First-principles data

HSE06 gives hexagonal BaSn5 [P6/mmm] a Debye temperature of 173 K. In the lab, it shows a Debye temperature of 182.5 K (hexagonal, AlB2-derived variant, single crystal, calorimetric, relaxation heat capacity).